## Sn3P4 (P-43m)
r2SCAN results
electron effective mass: 0.33 m0

## antimony selenide (Sb2Se3) (P2_1/m, #11)
HSE06 results
computed E_g^dir: 0.432 eV
observed: Sb2Se3 (phase not stated): smallest direct gap = 1.17 eV (polycrystal, stoichiometric)

## ZrSe (P4/nmm)
r2SCAN+D3(BJ)-ATM results
DOS near E_F (about ±0.4 eV): 0.558 states/eV per atom

## Cs2LaAgI6 (P-3m1, #164)
vdW-DF3-opt1 results
ΔE_f: -1.62 eV/atom

## Ti2MoAlN2 (Imm2, #44), at 8 GPa
HSE06 results
DOS near E_F (about ±0.2 eV): 0.395 states/eV per atom

## Ba4Se3SI4 (C2, #5)
PET-OMat-S (machine-learned potential) results
isotropic aggregate V_S: 1.264 km/s
elastic-constant Debye temperature T_D: 122.7 K

## AsSeI (P3m1, #156)
RPA@r2SCAN results
remark: doubtful: it includes the strain energy of another functional's geometry
ΔE_f: -0.19 eV/atom

## ScNiAs (F-43m, #216), on the lattice of ScPdAs
HSE06 results
computed E_g: 0.66 eV

## alpha-quartz SiO2 (P3221), -2% biaxial strain in the (0001) plane
r2SCAN results
remark: without LO-TO splitting
top zone-centre optical mode: 1160 cm-1
observed: unstrained SiO2 (P3221): highest zone-centre phonon = 1157 cm⁻¹ (1.5 K, infrared reflectivity fit)

## CdLa3O (Pm-3m), +2% uniaxial strain along [110], other dimensions held
r2SCAN results
nearest-neighbor distance averaged over all atoms: 2.763 Å
shortest La–neighbor distance in the first coordination shell: 2.542 Å
longest La–neighbour distance in the first coordination sphere: 2.567 Å

## NaPtO6I (P312, #149)
PBEsol results
cell volume per atom: 13.3 Å³ per atom

## NbNi2Al (P4/mmm, #123)
HSE06 results
lowest zone-centre optic mode frequency (negative when imaginary): 160.8 cm-1

## ordered K0.5Rb1.5PdH2 (Amm2, #38)
r2SCAN results
cell volume per atom: 23.0 Å³ per atom

## Zr2S (P63/mmc)
HSE06 results
remark: without LO-TO splitting
top zone-centre optical mode: 330 cm-1

## MgNiCuZn (F-43m, #216), at 10 GPa
PET-OMat-S (machine-learned potential) results
remark: without LO-TO splitting
top zone-centre optical mode: 338 cm-1

## Rb2Ba2BiSb (P-4m2, #115)
PET-MAD-S 1.6 (machine-learned potential) results
cell volume per atom: 50.2 Å³ per atom

## diyttrium carbide electride
mBEEF results
DOS near E_F (about ±0.2 eV): 0.712 states/eV per atom
average Fermi velocity: 2.092 10⁵ m/s

## CsCuCl2 (P4/nmm)
MACE-MPA-0 (machine-learned potential) results
lowest zone-centre optic mode frequency (negative when imaginary): -69.96 cm-1

## YGa4AlAs6 (P3m1)
r2SCAN results
electron effective mass: 0.11 m0

## Ga3VO7 (R3m, #160), +2% biaxial strain in the (11-20) plane, other dimensions held
HSE06 results
computed E_g: 4.95 eV

## InPbSb (P6_3mc, #186)
HSE06 results
Voigt–Reuss–Hill shear modulus: 15.25 GPa
aggregate Young's modulus Y (VRH): 37.18 GPa
C11: 45.06 GPa
C12: 20.60 GPa
C13: 13.65 GPa
C33: 24.90 GPa

## HgMg5S3Se3 (P3m1)
PET-OMat-S+D3(BJ) (machine-learned potential) results
cell volume per atom: 24.6 Å³ per atom

## ordered BeZn1.5Cd0.5SeTe2 (C2, #5)
r2SCAN results
computed E_g^dir: 1.784 eV

## Sc4Mn5RuSn2 (C2/m, #12)
r2SCAN results
cell volume per atom: 17.9 Å³ per atom

## GaAlS2Se (Cm, #8), -0.5% biaxial strain in the (100) plane
LDA results
strain energy per atom: 0.343 meV atom⁻¹
average in-plane normal stress (+ tensile, − compressive): -0.515 GPa

## ordered LaP0.75Sb0.25 (Cmmm, #65)
PBEsol results
cell volume per atom: 28.3 Å³ per atom

## Cd5ZnSSe5 (R3, #146)
r2SCAN results
hole effective mass (harmonic mean over directions): 0.305 m0

## ordered Mg2.5Cd0.5Pt2Au (I4/mmm, #139), at 15 GPa
PBEsol results
remark: without LO-TO splitting
top zone-centre optical mode: 366 cm-1

## Cu2In3 (P-3m1, #164)
MACE-MPA-0 (machine-learned potential) results
ΔE_f: 0.05 eV/atom

## Pb3Hf2TiO9 (P3m1, #156)
MS0 results
computed E_g: 3.19 eV

## Ag2HgSnS3Se (Cm), -2% uniaxial strain along [010]
AM05 results
strain energy per atom: 1.411 meV atom⁻¹
stress along the uniaxial loading direction (positive for tension): -0.880 GPa

## TaNbPt (Fmmm, #69)
r2SCAN+rVV10 results
cell volume per atom: 17.5 Å³ per atom